First-principles data

LaY2ScO6 in No. 156 was studied in LDA (VWN), where its conduction-band effective mass equals 1.27 m_e. Within r2SCAN meta-GGA, a sheet of GeSb2STe3 (uniaxial ΔL/L0 = -3% along the in-plane direction orthogonal to a shortest lattice vector) (remark: doubtful) is found to have a conduction-band effective mass of 0.27 m_e. Sr2ZrSnO6 in No. 83 (biaxially strained by +2% in the (001) plane) was studied in GGA-PBEsol, where its conduction-band effective mass equals 0.43 m_e. Within GGA-PBE, a sheet of WSSe is found to have a conduction-band effective mass of 0.37 m_e. AlBN2 in P-4m2 (+2% biaxial strain in the (100) plane) was studied in GGA-PBE, where its conduction-band effective mass equals 0.42 m_e. MnSbS3 in R-3 (-0.8% biaxial strain in the (0001) plane) was studied in r2SCAN+rVV10, where its conduction-band effective mass equals 0.93 m_e. WMo3Se3Te5 in No. 156 was studied in GLLB-SC, where its conduction-band effective mass equals 0.45 m_e. CuBiBr2I2 in P2/m (at 6 GPa) was studied in r2SCAN+rVV10, where its conduction-band effective mass equals 0.38 m_e. ZrPtS4 in No. 10 (uniaxially strained by -1.5% along [010]) was studied in GGA-PBEsol, where its conduction-band effective mass equals 0.41 m_e. Ga5P2As3 in R3m (-4.5% biaxial strain in the (0001) plane) was studied in GGA-PBEsol, where its conduction-band effective mass equals 0.33 m_e. Within r2SCAN meta-GGA, ScBi2GaO6 in No. 148 (biaxially strained by -3% in the (0001) plane) is found to have a conduction-band effective mass of 0.43 m_e. Within GLLB-SC, defect chalcopyrite CdGa2Se4 in No. 82 is found to have a conduction-band effective mass of 0.17 m_e. When CdGa2Se4 (I-4) is measured, the electron mass is 0.14 m_e (single crystal, 13 K, analysis of measured exciton spectra). Within GGA-PBE, CsRbH2 in R-3m (remark: doubtful) is found to have a conduction-band effective mass of 0.49 m_e. ScAlO3 in No. 161 was studied in GGA-PBE (remark: doubtful), where its conduction-band effective mass equals 2.72 m_e. Within WC, ZrSiO4 in No. 216 is found to have a conduction-band effective mass of 0.68 m_e. A sheet of ordered WS0.5Se1.5 was studied in r2SCAN meta-GGA, where its conduction-band effective mass equals 0.33 m_e. Within DFT-LDA, PbGeSSe in No. 26 is found to have a conduction-band effective mass of 0.22 m_e. SnSeS in No. 74 was studied in GGA-PBEsol (remark: doubtful: the gap is so narrow that the bands may be inverted), where its conduction-band effective mass equals 0.36 m_e. ordered Hf0.25Ti0.75O2 in No. 8 was studied in GFN1-xTB (tight binding) (remark: doubtful), where its conduction-band effective mass equals 2.95 m_e. Within GGA-PBE, Y2ScTaO7 in No. 65 (at the lattice parameters of La2ScTaO7) (remark: doubtful) is found to have a conduction-band effective mass of 2.65 m_e. Within DFT-LDA, AlB5N6 in No. 189 (+3% strain along [1-100], no Poisson relaxation) is found to have a conduction-band effective mass of 0.93 m_e. Within rev-vdW-DF2, WO2Cl2 in Pmc21 (-3% uniaxial strain along [100], other dimensions held) (remark: doubtful) is found to have a conduction-band effective mass of 0.66 m_e. Within GFN1-xTB (tight binding), ordered Sn0.1Si0.4Ge0.5 in No. 8 (remark: doubtful: the gap is so narrow that the bands may be inverted) is found to have a conduction-band effective mass of 0.35 m_e. Within GGA-PBE, InGaAlP3 in No. 156 (biaxially strained by -1% in the (0001) plane) (remark: doubtful) is found to have a conduction-band effective mass of 0.14 m_e.